Calculated properties

Task: estimate the r²SCAN result for Co1 Ge1 Ni3 Si3 [R3, no. 146].
Answer: cell length a 6.334 Å and lattice constant c 7.793 Å

Task: estimate the r²SCAN result for titanium-site tellurium in Ruddlesden-Popper strontium orthotitanate (substituted fraction x = 1/5).
Answer: cell length a 3.955 Å, lattice constant c 12.64 Å, mean distance between the dopant and its 6 nearest neighbours 2.117 Å and relative variation of the volume per atom 3.883 %

Task: estimate the r²SCAN result for phosphorus-site tin (next to 4 Al) in Al5 As4 In2 P3 [R3m, no. 160] (substituted fraction x = 1/9).
Answer: cell length a 4.072 Å, lattice constant c 69.48 Å, mean distance between the dopant and its 4 nearest neighbours 2.640 Å and relative variation of the volume per atom 1.864 %

Q: What does r²SCAN give for calcium carbide-III [C2/m, no. 12]?
A: The cell length a is 7.164 Å, the lattice constant b is 3.824 Å and the lattice constant c is 7.399 Å.
In experiments on CaC2 (C2/m), a = 7.226, b = 3.853, c = 7.376 Å (X-ray powder diffraction refinement, on the paper's own axes).

Q: What does HSE give for tungsten-site manganese in CaWO$_{4}$ (calcium tungstate) [I4$_{1}$/a, no. 88] (with 12.5% manganese)?
A: The cell length a is 5.238 Å, the lattice constant c is 11.46 Å, the mean distance between the dopant and its 4 nearest neighbours is 1.634 Å and the relative variation of the volume per atom is -0.427 %.

Q: What does GGA-PBEsol give for gold-site zinc (next to 6 Al and 3 Sc) in Al1 Au1 Sc1 [P$\bar{6}$2c, no. 190] (substituted fraction x = 1/12) (remark: doubtful: the k-mesh, or the interpolation on it, may be too coarse)?
A: The cell length a is 7.109 Å, the lattice constant c is 7.408 Å, the mean distance between the dopant and its 9 nearest neighbours is 2.674 Å and the relative variation of the volume per atom is -0.542 %.

Task: estimate the GGA-PBEsol result for a (001)-oriented film of Cu1 In2 La1 (ca. 11 Å thick, in the ordered crystal's own setting).
Answer: cell length a 4.504 Å, lattice constant b 11.05 Å, nearest-neighbor distance averaged over all atoms 2.822 Å and z$_{max}$ − z$_{min}$ of the atomic positions 10.04 Å

Q: What does r²SCAN give for MgPt2In [I4/mmm]?
A: The cell length a is 4.188 Å and the lattice constant c is 7.518 Å.

Task: estimate the GGA-PBEsol result for In5 Sn2 [C2/m, no. 12].
Answer: cell length a 10.52 Å, lattice constant b 4.672 Å, lattice constant c 7.440 Å, crystal density 7.442 g/cm3, nearest-neighbor distance averaged over all atoms 3.300 Å and conventional-cell β 97.83 deg

Task: estimate the r²SCAN result for palladium-site copper (8-fold site) in Al4 Mg1 Pd3 Y2 [P$\bar{4}$m2, no. 115] (substituted fraction x = 1/12).
Answer: cell length a 4.120 Å, lattice constant c 11.23 Å, mean distance between the dopant and its 8 nearest neighbours 2.804 Å and relative variation of the volume per atom 0.019 %

Q: What does r²SCAN give for oxygen-site chlorine in CuAl$_{2}$O$_{4}$ (copper aluminate) [Fd$\bar{3}$m, no. 227] (with 3.12% chlorine)?
A: The cell length a is 8.133 Å, the mean distance between the dopant and its 4 nearest neighbours is 2.335 Å and the relative variation of the volume per atom is 2.188 %.

Task: estimate the r²SCAN result for Bi1 Pd6 Zr1 [P4/mmm, no. 123].
Answer: cell length a 4.043 Å and lattice constant c 8.143 Å

Q: What does r²SCAN give for selenium-site sulfur (5-fold site) in Ag1 Se3 Sr1 Y1 [Cmcm, no. 63] (substituted fraction x = 1/18)?
A: The cell length a is 4.169 Å, the lattice constant b is 13.81 Å, the lattice constant c is 10.73 Å, the average distance from the impurity site to its closest neighbour is 2.520 Å and the relative variation of the volume per atom is -0.251 %.

Q: What does r²SCAN give for TaAs (tantalum arsenide) [Pnma, no. 62]?
A: The cell length a is 6.261 Å, the lattice constant b is 3.511 Å, the lattice constant c is 6.484 Å, the crystal density is 11.92 g/cm3, the nearest-neighbor distance averaged over all atoms is 2.569 Å and the Ta–neighbour distance averaged over the 8 closest atoms is 2.741 Å.

Task: estimate the r²SCAN result for Li substituting for Pd (next to 3 Ca and 6 In) in CaPdIn [P31m] (1 in 9).
Answer: cell length a 7.525 Å, lattice constant c 4.161 Å, mean distance between the dopant and its 9 nearest neighbours 2.946 Å and relative variation of the volume per atom 0.599 %

Task: estimate the GGA-PBEsol result for Ag2 Co2 Nb3 Ru5 [Pm, no. 6].
Answer: cell length a 5.464 Å, lattice constant b 3.802 Å and lattice constant c 8.588 Å

Q: What does GGA-PBEsol give for copper-site silver (site 4 of 5) in Co4 Cu9 Ru1 [P$\bar{6}$m2, no. 187] (with 11.1% silver)?
A: The cell length a is 2.541 Å, the lattice constant c is 29.41 Å, the mean distance between the dopant and its 12 nearest neighbours is 2.643 Å and the relative variation of the volume per atom is 3.877 %.

Task: estimate the r²SCAN result for TaNiGe [P-62m].
Answer: cell length a 6.261 Å and lattice constant c 3.727 Å

Task: estimate the r²SCAN result for Ba1 Ge4 Pd6 [P$\bar{6}$m2, no. 187].
Answer: cell length a 7.289 Å and lattice constant c 4.137 Å

Q: What does GGA-PBEsol give for Cu1 Mn1 Zr2 [P4/mmm, no. 123]?
A: The cell length a is 3.180 Å and the lattice constant c is 6.400 Å.

Task: estimate the r²SCAN result for vanadium-site niobium (site 2 of 2) in Mo1 Rh5 V4 [P4/mmm, no. 123] (with 12.5% niobium).
Answer: cell length a 2.730 Å, lattice constant c 18.57 Å, mean distance between the dopant and its 12 nearest neighbours 2.741 Å and relative variation of the volume per atom 1.641 %

Q: What does GGA-PBEsol give for yttrium-site lead (site 2 of 2) in Gd3 O6 Y1 [R$\bar{3}$, no. 148] (substituted fraction x = 1/4)?
A: The cell length a is 9.678 Å, the lattice constant c is 11.37 Å, the mean distance between the dopant and its 6 nearest neighbours is 2.356 Å and the relative variation of the volume per atom is 0.820 %.

Q: What does r²SCAN give for sulfur-site tellurium in β-CuCNS [P6$_{3}$mc, no. 186] (substituted fraction x = 1/8)?
A: The cell length a is 3.861 Å, the lattice constant c is 10.98 Å, the average distance from the impurity site to its closest neighbour is 2.033 Å and the relative variation of the volume per atom is 4.463 %.

Task: estimate the r²SCAN+D3(BJ) result for Br2 Cl1 Y1 [C2/m, no. 12].
Answer: cell length a 7.122 Å, lattice constant b 11.94 Å, lattice constant c 6.733 Å, crystal density 3.506 g/cm3, nearest-neighbor distance averaged over all atoms 2.718 Å and conventional-cell β 110.0 deg